Gd2Zn6Ge3 (P-62m): calculated and measured properties

Volume
- calculated, DFT (r2SCAN): 17.98 Å³/atom
- calculated, PBE+U: 18.58 Å³/atom
- calculated, DFT (PBE): 18.53 Å³/atom
- measured: 18.29 Å³/atom (diffraction)

Lattice constant c
- calculated, DFT (PBEsol): 3.982 Å
- calculated, PBE+U: 4.059 Å
- measured: 4.029 Å (diffraction)

Lattice constant a
- calculated, PBE+U: 7.624 Å
- calculated, DFT (PBEsol): 7.493 Å
- measured: 7.594 Å (X-ray powder diffraction)